Calculated properties

[r2SCAN+rVV10] rhombohedral ordered Sn0.125Ge0.75Si0.125 [R3m, no. 160]: bulk modulus = 70 GPa
[r2SCAN] cubic ZrFe4P12 [Im-3, no. 204]: density = 4.95 g/cm³, energy above competing phases = 68 meV/atom, cohesive energy = 4.28 eV/atom, states at Fermi level = 0.07 per eV per atom
[r2SCAN+rVV10] trigonal Bi2Se [P-3m1, no. 164]: volume = 31.8 Å³/atom
[r2SCAN with independent particles and HSE06's gap, where absorption reaches 1 per μm] hexagonal KNbO2 [P6_3/mmc, no. 194], gap: HSE06, wavelength: 589, thickness: 500 (remark: by direct transitions alone, 0.43 eV above the indirect gap): photon energy at which absorption reaches 1 per μm = 2.27 eV
[r2SCAN] triclinic La4Bi2O9 [P1, no. 1]: net moment = 0.00 μB/atom
[r2SCAN] orthorhombic CoSbS3 [Pnma, no. 62]: density = 4.87 g/cm³, energy above competing phases = 36 meV/atom, cohesive energy = 3.60 eV/atom
[HSE06] cubic Mg7Co2O9 [Fm-3m, no. 225] (remark: the magnetic order is undecided): net moment = 0.00 μB/atom
[r2SCAN] monoclinic RbCuS4(010) surface [C2/c, no. 15]: surface energy = 0.06 J/m2
[r2SCAN+rVV10] rhombohedral ZnSnF6 [R-3, no. 148]: shear modulus = 30 GPa, Young's modulus = 71 GPa
[HSEsol] B2O3-II: volume = 7.3 Å³/atom; vs experiment: B2O3 (P3121): volume 9.05 Å³/atom (diffraction)
[r2SCAN] hexagonal Fe4GaGe [P-62m, no. 189]: density = 6.57 g/cm³, cohesive energy = 4.12 eV/atom, states at Fermi level = 0.507 per eV per atom
[HSE06, with r2SCAN's spin-orbit correction] SrZn2N2 [P-3m1], light: sun, lifetime: 1, gap: HSE06, bands: semilocal: calculated band gap in the cell = 1.65 eV; vs experiment: band gap 1.6 eV (powder)
[r2SCAN] monoclinic Ta5Hg [C2/m, no. 12]: bulk modulus = 164 GPa
[r2SCAN] rhombohedral Ta6N5 [R-3m, no. 166]: density = 15.33 g/cm³, cohesive energy = 7.69 eV/atom, states at Fermi level = 0.165 per eV per atom
[a search for surface states (r2SCAN+rVV10)] orthorhombic Mg2ZnBeTe4 [Pmn2_1, no. 31] (remark: may differ on a face or cut of like energy): calculated part of the gap that surface states fill = 0.12 eV, calculated reach of filled surface states into the gap = 0.06 eV, calculated reach of empty surface states into the gap = 0.05 eV
[a search for surface states (r2SCAN)] zircon-type YAsO4: calculated part of the gap that surface states fill = 0.41 eV, calculated reach of filled surface states into the gap = 0.41 eV, calculated reach of empty surface states into the gap = 0.00 eV
[band alignment in G0W0 (on r2SCAN's bands)] cubic TlMgF3(100) surface [Fd-3m, no. 227] (remark: a learned potential puts a cut that couldn't be used 0.14 J/m² lower; the crystal distorts in a learned potential): ionisation energy by G0W0 at the most stable face = 8.91 eV, electron affinity by G0W0 at the most stable face = 5.93 eV
[HSE06] rhombohedral PbBi2O4 [R-3m, no. 166]: band gap of a free layer in HSE06 = 3.45 eV
[PBE0] rhombohedral LiAc2TaO6 [R-3, no. 148]: net moment = 0.00 μB/atom
[r2SCAN+U] monoclinic GeMoO4 [P2/c, no. 13]: bulk modulus = 248 GPa
[r2SCAN] tetragonal TaNi2Pd [P4/nmm, no. 129], neutral Ni vacancy defect (Vac(Ni)): change of the net moment by a vacancy = 0.00 μB
[HSE06] cubic ordered RbGa0.5Al0.5F3 [Fm-3m, no. 225]: calculated least direct gap = 6.07 eV, calculated band gap with spin-orbit coupling = 5.89 eV
[r2SCAN] trigonal LiScHf2S6 [P-31m, no. 162]: volume = 21.7 Å³/atom
[r2SCAN+U] NiFe3O6 [P1]: shear modulus = 87 GPa, Young's modulus = 227 GPa